First-principles data

According to r2SCAN, Y₃O₄Br (space group P4/mmm, tetragonal) has a formation energy of -3.5 eV per atom. At the PBEsol level, Zn₂Pb₃Se₂Te₃ (space group R3m, rhombohedral) (remark: doubtful: the gap is so narrow that the bands may be inverted) shows a hole mass (harmonic mean over directions) of 0.322 m_e. At the r2SCAN level, Ga₂Si₂S₃O₃ (space group P1, triclinic) shows a calculated band gap of 2.3 eV. According to WC, VNb₂Ti₂N₅ (space group P3m1, trigonal) has a density of states within about 0.2 eV of the Fermi level of 0.517 states/eV per atom. At the r2SCAN level, Zn4AsPN6 (space group Cm) (-1% biaxial strain in the (010) plane) shows a lattice constant a of 5.455 Å, a lattice constant b of 9.526 Å, a lattice constant c of 4.996 Å, a density of 5.776 g/cm³, a mean distance to the nearest neighbour of 1.789 Å and a shortest distance from P to its first shell of neighbours of 1.617 Å. According to LDA, Al₃CuNiRh (space group P4mm, tetragonal) has a volume of 12 Å³ per atom. According to r²SCAN+D3(BJ), C₄F₁₂P₂ (space group P1̄, triclinic) (under an applied pressure of 0.5 GPa) has a lowest optical phonon at the zone centre (negative if imaginary) of 20.83 cm⁻¹. According to r2SCAN, PbRhAgS₄ (space group Imma, orthorhombic) has a volume of 21 Å³ per atom. According to rSCAN, fluorite-type BaBr2 (space group Fm-3m) has a calculated band gap of 5.1 eV. According to HSE06, Cs₄H₄TeSSe₂ (space group Cm, monoclinic) (remark: doubtful: it relaxed to a cell whose proportions differ from the given one's by over 8%) has a calculated band gap of 3.6 eV. At the LDA level, Al2Se2Te (space group Immm) shows a formation energy of -0.6 eV per atom. According to PBEsol, Pt₃Ir₅ (space group P4/mmm, tetragonal) (under an applied pressure of 7.5 GPa) has a lowest optical phonon at the zone centre (negative if imaginary) of 54.56 cm⁻¹. According to PBEsol, InNaTl₂F₆ (space group I4/m, tetragonal) has a mean electron effective mass of 0.55 electron masses. According to PBEsol, antifluorite Mg₂Si (-2.4% [001] uniaxial strain) has a volume of 21 Å³ per atom. When unstrained Mg2Si (Fm-3m) is measured, the volume is 21.34 Å³/atom (diffraction). At the vdW-DF-C09 level, NaCl-type InP (under biaxial strain of -1% in the (110) plane) shows a volume of 21 Å³ per atom. Measurements on unstrained InP (F-43m) find a volume of 25.03 Å³/atom (diffraction). According to PBEsol, CuSr₂Ge (space group R3m, rhombohedral) (remark: without LO-TO splitting) has a highest zone-center phonon frequency of 199 cm⁻¹. At the LDA level, Na3LiSe2 (space group P-4m2) (remark: without LO-TO splitting) shows a highest zone-center phonon frequency of 302 cm⁻¹. At the PBEsol level, SnGe (space group P3m1) shows a lattice constant a of 4.310 Å, a lattice constant c of 14.20 Å, a density of 5.563 g/cm³ and a mean distance to the nearest neighbour of 2.602 Å. According to r2SCAN, SnCdAg₂S₂Se₂ (space group Fmm2, orthorhombic) has a mean electron effective mass of 0.08 electron masses. According to PBEsol, ordered Mg₀.₅Zn₀.₅SnSe₂ (space group P4̄2m, tetragonal) (remark: without LO-TO splitting) has a highest zone-center phonon frequency of 246 cm⁻¹. According to PET-OMat-S (machine-learned potential), CSi₃ (space group P6̄m2, hexagonal) (+2.25% equibiaxial strain in (0001), other strain components zero) has a lowest optical phonon at the zone centre (negative if imaginary) of 74.76 cm⁻¹. According to r2SCAN, ZnAuAgGeSe₄ (space group I4̄, tetragonal) has a volume of 25 Å³ per atom. At the r²SCAN+D3(BJ)-ATM level, TiSi₃C₄ (space group Pmm2, orthorhombic) shows a lowest optical phonon at the zone centre (negative if imaginary) of 203.5 cm⁻¹, a mean electronic relative permittivity of 9.154 and a long-wavelength refractive index (mean over directions) of 3.026. At the PET-OMAD-S (machine-learned potential) level, In₃P₂Sb (space group Cm, monoclinic) shows a formation energy of -0.1 eV per atom.